Computed values

We ran DFT-r2SCAN on CdGeAsP (#24) and found that its calculated energy gap is 0.63 eV.
When Zr4Cd2O (#12) is calculated with DFT-r2SCAN, the relative width of the superconducting gap distribution on the Fermi surface in r2SCAN, with any spin-orbit coupling correction is 82 %, the r2SCAN London penetration depth λ_L in the clean limit, including any SOC correction is 90 nm, the r2SCAN superconducting coherence length in the clean limit, including any spin-orbit correction is 90 nm, the electron–phonon coupling constant times mean square phonon energy (r2SCAN, including any spin–orbit correction) is 185 meV², the logarithmic average phonon frequency ω_log in r2SCAN, including any spin-orbit correction is 13.7 meV and the J_d (clean limit) is 13.9 MA/cm².
When KCuZrS3 (Cmcm) is calculated with DFT-r2SCAN, the BTE-calculated LTC along the a axis at 300 K using r2SCAN is 4.01 W m⁻¹ K⁻¹, the κ_L along b at 300 K (r2SCAN, phonon BTE) is 0.82 W m⁻¹ K⁻¹, the phonon thermal conductivity along the c axis at 300 K from r2SCAN Boltzmann transport calculations is 2.81 W m⁻¹ K⁻¹, the cutoff MFP giving half of the total lattice thermal conductivity at 300 K by the BTE with the r2SCAN meta-GGA is 12.3 nm, the Tr(κ_L)/3 of the isotopically pure material at 300 K (BTE, r2SCAN functional) is 2.57 W m⁻¹ K⁻¹ and the four-phonon (4ph) share of scattering among the phonons responsible for heat transport at 300 K from the Peierls–Boltzmann equation in r2SCAN is 17.7 %.
When Zr2TiN (Immm) is calculated with r2SCAN, from the Fermi surface, the mean free-carrier plasma frequency ω_pl is 3.52 eV.
We ran DFT-HSE06 on ordered Mg0.5Zn0.5Te (#115) (temperature: 300) and found that its BTE-calculated κ_latt in the direction of easiest heat flow at 300 K (DFT-HSE06) is 12.25 W m⁻¹ K⁻¹, its direction-averaged LTC in the isotopically pure limit at 300 K (phonon BTE at the HSE06 level) is 12.16 W m⁻¹ K⁻¹, its four-phonon scattering fraction for heat-carrying phonons at 300 K (BTE, HSE06) is 18.8 %, its phonon mean free path at 50% cumulative lattice thermal conductivity at 300 K (BTE, HSE06) is 207.2 nm, its lattice thermal conductivity κ_a at 300 K (Boltzmann transport, HSE06 hybrid functional) is 12.25 W m⁻¹ K⁻¹ and its BTE-calculated LTC along the b axis at 300 K using HSE06 is 12.25 W m⁻¹ K⁻¹.
We ran r2SCAN, from the Fermi surface on Lu3NiGa5 (P-62m) and found that its mean free-carrier plasma frequency ω_pl is 3.05 eV.
We ran r2SCAN+rVV10 on the In2SeS2(213) surface (#109) and found that its surface energy σ is 0.58 J/m2.
We ran DFT-HSE06 on orthorhombic BaNb2O6 (#20) and found that its atomic volume is 13.8 Å³ per atom. When it is measured, the volume is 13.76 Å³/atom (diffraction).